First-principles data

crystal, symmetry, case, functional, remark, result, experimental value
CoSn2, I4/mcm, "ε_[110] = -3%, uniaxial", DFT-r2SCAN, without LO-TO splitting, top zone-centre optical mode 230 cm⁻¹, -
MgLaAg2, R-3m, -, MACE-MPA-0 (machine-learned potential), without LO-TO splitting, top zone-centre optical mode 193 cm⁻¹, -
Cu2GaAlSe2S2, P1, -, DFT-PBEsol, -, compression modulus 80 GPa, -
BaW2Se6, C2/m, -, OFR2, doubtful, CBM effective mass 0.44 mₑ, -
MnAl2Si, P6_3/mmc, -, SevenNet-l3i5 (machine-learned potential), -, elastic constant C44 42.01 GPa; ν (Hill average) 0.317; isotropic aggregate VP 6.323 km/s; transverse elastic wave velocity in the polycrystal 3.272 km/s; θD^el 457.6 K, -
Ba3Sr4O7, Immm, -3.6% uniaxial strain along [001], DFT-r2SCAN, -, V/N 18.7 Å³ per atom, -
SrCuInS3, Cmcm, -, MACE-MPA-0 (machine-learned potential), -, wavenumber of the lowest-lying optical phonon at the Brillouin zone centre (negative if imaginary) 43.82 cm⁻¹, -
Ti2N2O, Cmc21, -, DFT-PBEsol, doubtful, hole effective mass (harmonic mean over directions) 1.929 mₑ, -
SnSc4S7, P-3m1, -, r2SCAN+rVV10, -, CBM effective mass 2.33 mₑ, -
Fe2PbO4, Fd-3m, -, DFT (LDA), not the ground state, D(E) averaged from about 0.4 eV below to about 0.4 eV above EF 0.890 states/eV per atom; spin polarization P close to the Fermi level -23.78 %; maximum local spin moment 3.779 μ_B, -
SrSiSO6, P312, -, DFT-PBEsol, -, Voigt–Reuss–Hill shear modulus 79.15 GPa; Young's modulus (Voigt–Reuss–Hill average) 200.4 GPa; elastic constant C11 343.5 GPa; elastic constant C12 110.7 GPa; elastic constant C13 59.81 GPa, -
AlB2, P6/mmm, "ε_[11-20] = +2.4%, uniaxial", SG4, doubtful; without LO-TO splitting, top zone-centre optical mode 977 cm⁻¹, "unstrained AlB2 (hexagonal AlB2-type, P6/mmm): highest zone-centre phonon 980 cm⁻¹ (Raman scattering)"
Al3AsSb2, I-4m2, -, TPSS, -, ΔEf -0.22 eV/atom, -
ZrHfNbN3, P3m1, -, MACE-MPA-0 (machine-learned potential), -, V/N 11.6 Å³ per atom, -
Re3Si4, I4/mmm, at 4 gigapascals, PET-MAD-S 1.6 (machine-learned potential), -, V/N 12.8 Å³ per atom, -
V4GaGe, P4/mmm, -, DFT-HSE06, doubtful: it includes the strain energy of another functional's geometry, ΔEf -0.35 eV/atom, -
La3ZnN3, P4/mmm, -, r2SCAN+SOC, -, ΔEf -1.23 eV/atom, -
half-Heusler ZrRuTe, -, "ε_[111] = +2.4%, uniaxial", DFT-HSE06, -, V/N 20.6 Å³ per atom, -
WPtCd, P4/nmm, -1.5% biaxial strain in the (001) plane, LAK, -, D(E) averaged from about 0.2 eV below to about 0.2 eV above EF 0.383 states/eV per atom, -
BaTiIrIn, F-43m, -, PET-OMat-S (machine-learned potential), without LO-TO splitting, top zone-centre optical mode 161 cm⁻¹, -
In5PAs3Sb, Imm2, -, DFT-HSE06, -, theoretical Eg (direct) 0.347 eV, -
CaLaS2F, P4/nmm, -, PET-MAD-S 1.6 (machine-learned potential), doubtful: the cell is unstable against strain in DFT, elastic constant C11 112.7 GPa; elastic constant C12 37.55 GPa; elastic constant C13 37.75 GPa; elastic constant C33 90.97 GPa; elastic constant C44 -0.54 GPa, -
InGa2Al3Sb6, P3m1, (11-20) plane strained biaxially by -2%, r2SCAN+SOC, -, V/N 29.3 Å³ per atom, -
HgMgZnS3, Cm, -, DFT-HSE06, -, theoretical VBM–CBM gap 1.96 eV, -